Computed values

[MACE-MPA-0 (machine-learned potential)] La2SbS (Imma, #74) (remark: without LO-TO splitting): highest phonon wavenumber at q = 0 (without LO–TO splitting) = 199 cm^-1
[PBEsol] MgIr2Pb2 (Pmmn) (remark: without LO-TO splitting): highest phonon wavenumber at q = 0 (without LO–TO splitting) = 278 cm^-1
[MACE-MPA-0 (machine-learned potential)] GaCa2NaO4 (I-42m, #121) (remark: doubtful: it relaxed to a cell whose proportions differ from the given one's by over 8%; without LO-TO splitting): highest phonon wavenumber at q = 0 (without LO–TO splitting) = 568 cm^-1
[PET-MAD-S 1.6 (machine-learned potential)] Mg5Cd (P-62m, #189) (remark: without LO-TO splitting): highest phonon wavenumber at q = 0 (without LO–TO splitting) = 260 cm^-1
[LDA] Fe2Co2Si (R-3m) (remark: without LO-TO splitting): highest phonon wavenumber at q = 0 (without LO–TO splitting) = 373 cm^-1
[PET-OMat-S (machine-learned potential)] Co7Rh2Ru3 (P3m1, #156) (remark: without LO-TO splitting): highest phonon wavenumber at q = 0 (without LO–TO splitting) = 276 cm^-1
[PET-OMAD-S (machine-learned potential)] GeIn2Te4 (I-4m2, #119) (remark: without LO-TO splitting): highest phonon wavenumber at q = 0 (without LO–TO splitting) = 160 cm^-1
[HSE06] PtCoCd2N (P4/mmm, #123) (remark: without LO-TO splitting): highest phonon wavenumber at q = 0 (without LO–TO splitting) = 930 cm^-1
[CHGNet 0.3.0 (machine-learned potential)] AlIn2VO6 (R3, #146) (remark: without LO-TO splitting): highest phonon wavenumber at q = 0 (without LO–TO splitting) = 635 cm^-1
[PET-OMat-S (machine-learned potential)] AuPdSb4 (P4/mmm, #123) (remark: without LO-TO splitting): highest phonon wavenumber at q = 0 (without LO–TO splitting) = 136 cm^-1
[PET-OMat-S (machine-learned potential)] NbZrRuN2 (R3m, #160) (remark: without LO-TO splitting): highest phonon wavenumber at q = 0 (without LO–TO splitting) = 567 cm^-1
[HSE06] Al2MnB2 (P4/mbm, #127) (remark: doubtful; without LO-TO splitting): highest phonon wavenumber at q = 0 (without LO–TO splitting) = 767 cm^-1
[PET-OMAD-S (machine-learned potential)] ZrScGa4 (P6/mmm) (remark: without LO-TO splitting): highest phonon wavenumber at q = 0 (without LO–TO splitting) = 257 cm^-1
[PET-MAD-S 1.6+D3(BJ) (machine-learned potential)] C26H10F4S4 (P21/c, #14), at 1 gigapascals (remark: without LO-TO splitting): highest phonon wavenumber at q = 0 (without LO–TO splitting) = 3231 cm^-1
[HSE06+D3(BJ)] C6H2F4 (P21/c), at 8 GPa (remark: without LO-TO splitting): highest phonon wavenumber at q = 0 (without LO–TO splitting) = 3358 cm^-1
[PET-OMat-S (machine-learned potential)] Co3Ni2 (I4/mmm, #139) (remark: without LO-TO splitting): highest phonon wavenumber at q = 0 (without LO–TO splitting) = 270 cm^-1
[HSE06] Al5Ti4Cu (P4/mmm, #123) (remark: without LO-TO splitting): highest phonon wavenumber at q = 0 (without LO–TO splitting) = 312 cm^-1
[PBEsol] Ga2In2AsSb3 (R-3m, #166) (remark: without LO-TO splitting): highest phonon wavenumber at q = 0 (without LO–TO splitting) = 129 cm^-1
[r²SCAN+D3(BJ)] C6H3I3 (P212121, #19), at 6 gigapascals (remark: without LO-TO splitting): highest phonon wavenumber at q = 0 (without LO–TO splitting) = 3210 cm^-1
[LDA] AlScSi2 (P-3m1, #164) (remark: without LO-TO splitting): highest phonon wavenumber at q = 0 (without LO–TO splitting) = 433 cm^-1
[PET-OMAD-S (machine-learned potential)] Cd2Pb2SbPAs2 (P1) (remark: without LO-TO splitting): highest phonon wavenumber at q = 0 (without LO–TO splitting) = 283 cm^-1
[SevenNet-0+D3(BJ) (machine-learned potential)] HfY4Ge3O14 (R-3m, #166) (remark: without LO-TO splitting): highest phonon wavenumber at q = 0 (without LO–TO splitting) = 767 cm^-1
[SevenNet-l3i5 (machine-learned potential)] AuZrMg (P-62m, #189) (remark: without LO-TO splitting): highest phonon wavenumber at q = 0 (without LO–TO splitting) = 290 cm^-1
[PBEsol] KF2H (R-3m, #166) (remark: without LO-TO splitting): highest phonon wavenumber at q = 0 (without LO–TO splitting) = 1652 cm^-1 [experiment: KF2H (I4/mcm): highest zone-centre phonon = 1450 cm⁻¹ (infrared absorption between 90 and 293 K)]
[WC] PtCd2O4 (Cmmm, #65) (remark: without LO-TO splitting): highest phonon wavenumber at q = 0 (without LO–TO splitting) = 556 cm^-1
[HISS] VNb (Pmm2) (remark: doubtful: it relaxed to a cell whose proportions differ from the given one's by over 8%; without LO-TO splitting): highest phonon wavenumber at q = 0 (without LO–TO splitting) = 312 cm^-1
[MACE-MPA-0 (machine-learned potential)] BaSbAsO6 (P312, #149) (remark: without LO-TO splitting): highest phonon wavenumber at q = 0 (without LO–TO splitting) = 673 cm^-1
[GFN1-xTB (tight binding)] TiMoS3Se (R3m) (remark: doubtful: it relaxed to a cell whose proportions differ from the given one's by over 8%; without LO-TO splitting): highest phonon wavenumber at q = 0 (without LO–TO splitting) = 356 cm^-1
[PBEsol] KSiN5O2 (P21/c, #14) (remark: without LO-TO splitting): highest phonon wavenumber at q = 0 (without LO–TO splitting) = 1463 cm^-1
[r²SCAN] Ni2PtCoSi4 (I4mm, #107) (remark: without LO-TO splitting): highest phonon wavenumber at q = 0 (without LO–TO splitting) = 452 cm^-1
[SevenNet-l3i5 (machine-learned potential)] CoIrNb (P63/mmc, #194) (remark: without LO-TO splitting): highest phonon wavenumber at q = 0 (without LO–TO splitting) = 236 cm^-1
[PET-OMAD-S (machine-learned potential)] Ag3AsS4 (silver thioarsenate) (I-42m, #121) (remark: without LO-TO splitting): highest phonon wavenumber at q = 0 (without LO–TO splitting) = 348 cm^-1